DFT results

Compound; Symmetry; Case; Theory; Remark; Result; observed
orthorhombic PbO; -; sheet, number of layers: 4; r2SCAN+rVV10; -; computed smallest valence-to-conduction band gap at the same k-point 2.830 eV; bulk PbO (P4/nmm): smallest direct gap = 2.84 eV (300 K, optical absorption)
HgZn4Se4Te; Imm2, #44; -; r2SCAN+D4; -; computed smallest valence-to-conduction band gap at the same k-point 0.802 eV; -
Na4H3F; P4/mmm, #123; -; HSE06@PBE; -; computed smallest valence-to-conduction band gap at the same k-point 5.797 eV; -
Rb3As; P63/mmc, #194; Ge_As, substituted fraction x = 1/6; r2SCAN; -; substitutional energy 2.3 eV; -
TaSnSe4; P-3m1, #164; -; optB88-vdW; -; electronic density of states near the Fermi level (within about 0.4 eV) 0.326 states/eV per atom; -
PtCoO2; R-3m; Cu substituting for Co, 14.3% Cu; PBEsol; doubtful; "electronic density of states near the Fermi level (within about 0.4 eV) 0.373 states/eV per atom; total spin magnetic moment of the cell 1.674 μB; maximum local spin moment 0.642 μB"; -
Sr2PH; P3m1; (11-20) surface, 8.8 Å film; PBE; -; electron affinity (EA) 1.9 eV; -
HfO2; P21212; (010) surface, 5.1 Å film; PBEsol; -; valence band maximum below the vacuum level 4.0 eV; -
SnSiS2Se2; P1; -; MACE-MPA-0 (machine-learned potential); -; B_0 16 GPa; -
NaLiAsPN4; I-4, #82; S_N, substituted fraction x = 1/16; r2SCAN; doubtful: it includes the strain energy of another functional's geometry; substitutional energy 2.0 eV; -
(111)-oriented L12 LiAl3 surface; -; film thickness 20.9 Å; r2SCAN; -; E_vac − E_F 4.0 eV; -
(010)-oriented PdNiGeSi surface; Pmc21, #26; film thickness 18.2 Å; PBEsol; doubtful: it includes the strain energy of another functional's geometry; surface energy σ 1.8 J/m2; -
1T-SnSSe; -; sheet, number of layers: 4; HSE06; doubtful: the run may have ended in a false, metastable or unconverged electronic or spin state; electron affinity (EA) 5.6 eV; -
ThCd3; P63/mmc, #194; -; PET-MAD-S 1.6 (machine-learned potential); -; min. optical phonon freq. at Γ (imag. as negative) 19.40 1/cm; -
ordered Sn0.875Si0.125; P-43m, #215; C_Si, substituted fraction x = 1/4; PBEsol; -; electronic density of states near the Fermi level (within about 0.4 eV) 0.133 states/eV per atom; -
Zr3CN2; P-3m1, #164; -; PBEsol; -; "electronic density of states near the Fermi level (within about 0.2 eV) 0.302 states/eV per atom; isotropic shear modulus μ (Hill approximation) 172.4 GPa; modulus of elasticity (Hill average) 423.1 GPa; elastic stiffness coefficient c11 478.9 GPa; elastic stiffness coefficient c12 139.3 GPa; elastic stiffness coefficient c13 160.6 GPa"; -
(010)-oriented PtPdSi2 surface; Pmc21, #26; film thickness 6.1 Å; PBE; -; "average nearest-neighbor distance 2.393 Å; slab thickness between the outermost nuclei 4.781 Å; separation of the closest pair of atoms 2.362 Å"; -
SrPb2MgNb2O9; P-3m1; -; PW91; doubtful: it includes the strain energy of another functional's geometry; ΔH_mix relative to Sr3MgNb2O9 (P-3m1) and Pb3MgNb2O9 (P-3m1) -2.380 meV/atom; -
Mn6SnBi; P-6m2; neutral Mn vacancy (10-fold site), 24-atom cell, from the pure elements; AM05; doubtful: it includes the strain energy of another functional's geometry; defect formation energy 0.7 eV; -
2H-WSSe; P63mc; sheet, 3 layers; LDA; doubtful; electron affinity (EA) 3.3 eV; -
(11-20)-oriented NaCrSe2 surface; R-3m, #166; film thickness 7.4 Å; PBEsol; -; E_vac − E_F 4.1 eV; -
TaNb2C3; P-3m1, #164; -; PET-OMat-S (machine-learned potential); without LO-TO splitting; highest Γ-point phonon frequency 620 1/cm; -
TiNbMoSi6; P2, #3; -; LAK; -; electronic density of states near the Fermi level (within about 0.4 eV) 0.296 states/eV per atom; -
(10-10)-oriented 2H-GaP surface; -; film thickness 6.6 Å; PBEsol+SOC; -; electron affinity (EA) 3.9 eV; GaP (cubic, F-43m): electron affinity = 4 eV